vanadyl molybdate (VMoO5), 2D sheet | HSE03 (remark: doubtful) | maximum spin magnetic moment on a single atom 0.643 μB
cubic cesium auride (CsAu) [Pm-3m], lattice fixed to that of RbAu | DFT-PBEsol | ⟨dNN⟩ 3.497 Å | mean distance d_avg of the 8 nearest atoms from the Cs site 3.497 Å
tetragonal PW3 [I-42m] | DFT-PBE | computed bandgap 0.00 eV; vs expt.: PW3 (I-4): band gap = 0 eV (a metal, no gap)
orthorhombic GeO2Zn [Pmn2_1] | MACE-MPA-0 (machine-learned potential) | E_form -1.28 eV/atom
tetragonal FeNbO6Pb2 [P4/mmm] | DFT-PBEsol | net magnetic moment μ 0.38 μB per atom
Mg2Cd2SSeTe2 [Pmm2], +1% biaxial strain in the (001) plane, other dimensions held | DFT-r2SCAN | directional harmonic mean hole mass ⟨1/mh*⟩⁻¹ 0.371 m_0 | strain-induced change in total energy 1.610 meV/atom | ⟨σ∥⟩ (tension positive) 0.972 GPa
rhombohedral chromium(III) telluride (Cr2Te3) [R-3] | PET-OMat-S (machine-learned potential) | Hill shear modulus 26.40 GPa | modulus of elasticity (Hill average) 62.74 GPa | C11 70.83 GPa | C12 16.93 GPa | C13 19.52 GPa | C33 50.88 GPa
rhombohedral S8Sn3Zr [R-3m], (0001) plane strained biaxially by -0.75% | PET-OMat-S+D3(BJ) (machine-learned potential) (remark: without LO-TO splitting) | highest Γ-point phonon frequency 328 cm^-1
orthorhombic tungsten pentoxide (W2O5) [Cmmm], +1% (001) biaxial strain, out-of-plane dimension fixed | optB88-vdW | D(E) averaged from about 0.2 eV below to about 0.2 eV above EF 0.272 states/eV per atom | strain-induced change in total energy 4.159 meV/atom | ⟨σ∥⟩ (tension positive) 4.857 GPa
cubic Ba2O6RuSn [Fm-3m] | SevenNet-l3i5 (machine-learned potential) | cell volume per atom 14.2 Å³/atom
hexagonal yttrium nitride (YN) [P-6m2] | DFT-PBE | theoretical density 5.748 g/cc | ⟨dNN⟩ 2.465 Å | cell parameter a 3.354 Å | unit cell dimension c 3.052 Å | shortest interatomic distance involving Y 2.465 Å; vs expt.: YN (cubic, Fm-3m): density = 5.9 g/cm³ (theoretical density)
orthorhombic AlAs2In2Sb [Imm2], lattice fixed to that of In2GaSbAs2 | DFT-HSE06 | computed lowest direct band-gap energy E_dir 1.006 eV
hexagonal AlCu [P-6m2], (0001) plane strained biaxially by +2.4% | DFT (LDA) | strain along the (0001) plane normal -1.652 %
trigonal Au3Bi2PS6 [P-3m1] | DFT-PBE | cell volume per atom 20.6 Å³/atom
hexagonal aluminum diboride (AlB2) [P6/mmm], (0001) plane strained biaxially by -4.5% | DFT-PBEsol | strain along the (0001) plane normal 0.931 %
zeta-niobium pentoxide, -1% uniaxial strain parallel to [010] | DFT-PBE | directional harmonic mean hole mass ⟨1/mh*⟩⁻¹ 3.464 m_0 | strain-induced change in total energy 0.643 meV/atom | axial stress under uniaxial loading (tensile positive) -1.443 GPa
tetragonal indium monosulfide (InS) [I4/mcm], -2.25% uniaxial strain parallel to [110] | DFT (LDA) | cell parameter a 7.527 Å | unit cell dimension c 6.501 Å | theoretical density 5.301 g/cc | ⟨dNN⟩ 2.654 Å | minimum first-shell distance around S 2.473 Å | longest S bond length in the first coordination shell 2.478 Å; vs expt.: unstrained InS (Pnnm): density = 5.18 g/cm³
orthorhombic O6Pb2ScTa [Amm2], +2% (001) biaxial strain, out-of-plane dimension fixed | PET-OMat-S (machine-learned potential) | strain-induced change in total energy 9.518 meV/atom | ⟨σ∥⟩ (tension positive) 5.082 GPa
tetragonal HfN2V [P4/mmm], -1.2% uniaxial strain parallel to [100] | DFT-r2SCAN (remark: not the ground state) | D(E) averaged from about 0.2 eV below to about 0.2 eV above EF 0.329 states/eV per atom | average Fermi velocity 4.935 10⁵ m/s | electron spin polarization in an energy window around EF 41.17 % | maximum spin magnetic moment on a single atom 1.863 μB
monoclinic GeN4Si2 [Pm], at 1.5 GPa | GFN1-xTB (tight binding) | me* 0.90 m_0
monoclinic O4SiSn [C2] | MACE-MPA-0 (machine-learned potential) | cell volume per atom 18.6 Å³/atom
tetragonal INaSiSr2 [P4mm] | HSEsol | computed bandgap 0.22 eV
trigonal C2GeSi3 [P3m1] | GFN1-xTB (tight binding) | cell volume per atom 15.3 Å³/atom
trigonal Al3AsSb2 [P3m1], (11-20) plane strained biaxially by +3% | DFT (LDA) | computed lowest direct band-gap energy E_dir 0.198 eV
rhombohedral iron(III) fluoride [R-3c], shear strain of +1.12% between the [11-20] and [1-100] directions | PBEsol+U | net magnetic moment μ 0.00 μB per atom
tetragonal O4TaTi [P-42_1m], (001) plane strained biaxially by -1.5% | DFT-HSE06 | net magnetic moment μ 0.17 μB per atom
Os4GeSi3 [R3], +3% biaxial strain in the (11-20) plane, other dimensions held | DFT-PBEsol | ⟨dNN⟩ 2.406 Å | minimum first-shell distance around Os 2.388 Å | longest Os bond length in the first coordination shell 3.041 Å
hexagonal lithium phosphide [P6_3/mmc], (0001) plane strained biaxially by +2% | CHGNet 0.3.0 (machine-learned potential) | cell volume per atom 15.3 Å³/atom; vs expt.: unstrained Li3P (P63/mmc): volume = 14.63 Å³/atom (167 K, diffraction)
wurtzite aluminum antimonide [P6_3mc] | DFT-PBEsol (remark: doubtful) | one-third of the trace of the high-frequency dielectric tensor 11.68 | n∞ (orientational average) 3.417; vs expt.: AlSb (F-43m): refractive index = 3.4 (approximate); AlSb (cubic, F-43m): electronic permittivity = 10.2
hexagonal AgIn3 [P-6m2] | DFT-PBE | E_form 0.03 eV/atom
orthorhombic CdCuO3Sn [Pmm2] | revTPSS | cell volume per atom 17.8 Å³/atom
BaTiO3 [Amm2], +3% biaxial strain in the (001) plane | rigid-ion Morse (force field) (remark: doubtful) | strain-induced change in total energy 23.42 meV/atom | ⟨σ∥⟩ (tension positive) 9.301 GPa